{"formula": "dipotassium ditelluride", "sg": "#55", "xc": "PBEsol+D4+SOC", "atomic volume [Å3/atom]": 33.0, "experiment": "KTe (P63/mmc): volume 42.70 Å³/atom (diffraction)"}